Calculated properties

TaYN2O (100) surface [#62], t_film = 11.4 Å by r2SCAN meta-GGA → E_surf 1.63 J/m^2
Al5Cu2Ni2Co (110) surface [#99], t_film = 8.2 Å by r2SCAN meta-GGA → WF 4.71 eV
Zn3Ga2RuSc3 [#189] by GGA-PBEsol → volume 16.9 A^3/atom
Zn4MgO5 (010) surface [#71], t_film = 8.5 Å by HISS → CBM depth below vacuum 2.57 eV [observed: Zn0.8Mg0.2O (P63mc): electron affinity 3.7 eV (film, UPS and UV-vis Tauc gap)]
AlCo6Ta [#187], neutral tantalum antisite on the cobalt site (site 2 of 2), periodic cell with 24 atoms by r²SCAN+rVV10 → density of states N(E) averaged over approximately E_F ± 0.4 eV 0.756 states/eV per atom, near-E_F spin polarization -43.74 %, net magnetic moment of the simulation cell (spin only) 16.8 Bohr magnetons, largest local magnetic moment (spin contribution) 1.545 Bohr magnetons
HfMnAs2 [#164], silicon atom occupying an arsenic lattice site (next to 3 Hf and 3 Mn), 1 of 16 replaced by optPBE-vdW → density of states N(E) averaged over approximately E_F ± 0.4 eV 0.462 states/eV per atom, near-E_F spin polarization -12.48 %, largest local magnetic moment (spin contribution) 3.633 Bohr magnetons
K2PdF3Cl [Amm2], neutral Cl vacancy, 28-atom cell by r²SCAN+rVV10 → net magnetic moment of the simulation cell (spin only) 1 Bohr magnetons, largest local magnetic moment (spin contribution) 0.667 Bohr magnetons
Bi2ZrHf3P2 [#156], antimony atom occupying a bismuth lattice site (next to 6 Hf), with 12.5% antimony by HSE06 hybrid DFT → density of states N(E) averaged over approximately E_F ± 0.4 eV 0.229 states/eV per atom
Ni7PdCu4Sn4 [Pmmm] by HSE06 hybrid DFT → volume 13.4 A^3/atom
Al3InSc12 [#123], germanium atom occupying an aluminum lattice site (site 2 of 2), 1 of 6 replaced by HSE06 hybrid DFT → ΔE_sub -0.40 eV
Al4CdMnO8 [#216] by r2SCAN meta-GGA → electron effective mass 0.35 m0
Ni2Co3Fe2, (100)-oriented film, ca. 8 Å thick, in the ordered crystal's own setting, outermost Fe sites occupied by Cu by HSE06 hybrid DFT → total magnetic moment per atom 1.50 Bohr magnetons per atom
Hg2Cd3SeTe4 (100) surface [#44], t_film = 9.1 Å by r2SCAN meta-GGA → E_surf 0.22 J/m^2
In2Ag3Ca2 [#12] by r2SCAN meta-GGA → volume 24.1 A^3/atom
AgCuAu2Sn2 [Immm], (100) surface, 7.9 Å film by WC (remark: doubtful: it includes the strain energy of another functional's geometry) → E_surf 1.00 J/m^2
Pd4MgCa2Sb3 [#115], strontium atom occupying a calcium lattice site, 1 of 8 replaced by PET-MAD-S 1.6 (machine-learned potential) → ΔE_sub -0.20 eV
Ti3Pd2 [P4/mmm], (101) surface, 5.6 Å film by PET-OMat-S (machine-learned potential) → E_surf 1.80 J/m^2
Pt3SrBa3 [#148], neutral strontium vacancy, periodic cell with 28 atoms by HSE06 hybrid DFT → density of states N(E) averaged over approximately E_F ± 0.4 eV 0.432 states/eV per atom
NbIr3 [P63/mmc] by DFT-LDA (remark: doubtful: it includes the strain energy of another functional's geometry) → formation energy per atom -0.64 eV per atom
SiGe2Sb3Te9 [#8] by rev-vdW-DF2 → formation energy per atom -0.05 eV per atom
Al2InNi3 [#123] by GGA-PBEsol → density of states N(E) averaged over approximately E_F ± 0.2 eV 0.370 states/eV per atom
Y2V2O7 [C2/m] by r²SCAN+D3(BJ)-ATM → largest local magnetic moment (spin contribution) 0.829 Bohr magnetons
BiRuSc2 (110) surface [#123], t_film = 6.9 Å by MACE-MPA-0 (machine-learned potential) → E_surf 1.02 J/m^2
GeSi8C [#160], phosphorus atom occupying a silicon lattice site (site 1 of 8), 1 of 32 replaced by r2SCAN meta-GGA → density of states N(E) averaged over approximately E_F ± 0.4 eV 0.068 states/eV per atom